[r2SCAN0] Re2P (Pnma): cell parameter a = 5.482 angstrom, lattice parameter b = 2.921 angstrom, c = 9.989 angstrom; vs lab value: a = 5.54, b = 2.939, c = 10.04 Å (diffraction, on the paper's own axes)